Compound, Space group, Case, Theory, Remark, Result, experiment
wurtzite aluminum phosphide, P6₃mc, -, GW (G₀W₀@PBE), -, computed band-gap energy 2.82 eV, "AlP (zinc blende, F-43m): band gap 2.43 eV (298 K)"
wurtzite magnesium sulfide, -, -, DFT-r2SCAN, -, lowest ω_opt(Γ) (< 0 if imaginary) 93.12 cm^-1, -
Cu₃AgO₂, Cmce, -1% uniaxial strain along [100], DFT-PBEsol, -, average volume per atom 13.8 Å^3/atom, -
β-lithium nitride, -, +1.5% biaxial strain in the (10-10) plane, r2SCAN+D3(BJ), -, computed band-gap energy 1.73 eV, "unstrained Li3N (hexagonal alpha-Li3N, P6/mmm): band gap 2.18 eV (single crystal, optical measurement)"
hexagonal La2O3, P-3m1, "+3% uniaxial strain along [11-20], other dimensions held", MACE-MPA-0 (machine-learned potential), -, energy difference ΔE with respect to the unstrained lattice 7.936 meV per atom; stress along the uniaxial loading direction (positive for tension) 4.968 GPa, -
TiAgTl₂F₆, Fm3̄m, +1.5% biaxial strain in the (001) plane, DFT-PBE, doubtful, average DOS within approximately ±0.2 eV of the Fermi level 0.636 states/eV per atom, -
CoTiGe, P6̄2m, "+1.5% biaxial strain in the (0001) plane, other dimensions held", DFT-PBEsol, -, net magnetization 0.01 μB per atom, -
AlMo₃, Fm3̄m, -, DFT-PBEsol, -, density ρ 8.674 g/cm^3; average nearest-neighbour interatomic distance 2.695 Å; lattice parameter along the a axis 6.224 Å; mean bond length between the Mo site and its 8 nearest neighbours 2.695 Å, AlMo3 (Pm-3n): density 8.619 g/cm³ (X-ray)
Al₃Ni₁₂Hf, P4/mmm, -, DFT-PBE, -, lattice parameter along the a axis 3.617 Å; c 14.23 Å, -
V₂ScCsO₇, Pmc2₁, -, PBE+U, -, net magnetization 0.00 μB per atom, -
ordered PbSe₀.₅Te₀.₅, R3̄m, "+1% biaxial strain in the (0001) plane, other dimensions held", DFT-PBE, -, "energy difference ΔE with respect to the unstrained lattice 1.747 meV per atom; average in-plane normal stress (+ tensile, − compressive) 0.919 GPa", -
marcasite ruthenium diphosphide, -, -, DFT-PBE, -, bulk elastic modulus 189 GPa, -
TiMo2SnSe8, C2/m, -3% uniaxial strain along [001], GFN1-xTB (tight binding), doubtful: it relaxed to a cell whose proportions differ from the given one's by over 8%, computed band-gap energy 0.00 eV, -
Au₆Cs₄S₅, P31m, "-1.5% uniaxial strain along [11-20], other dimensions held", HSE06@PBE, -, computed minimum direct band gap 3.143 eV, -
NiAl9, P-6m2, -, MACE-MPA-0 (machine-learned potential), -, C44 10.98 GPa; νH 0.390; isotropic aggregate VP 5.796 km/s; polycrystalline transverse sound velocity 2.462 km/s; Debye characteristic temperature from elastic data 331.0 K, -
nickel disilicide, Fm3̄m, at 3 GPa, GFN1-xTB (tight binding), -, lowest ω_opt(Γ) (< 0 if imaginary) 191.2 cm^-1, -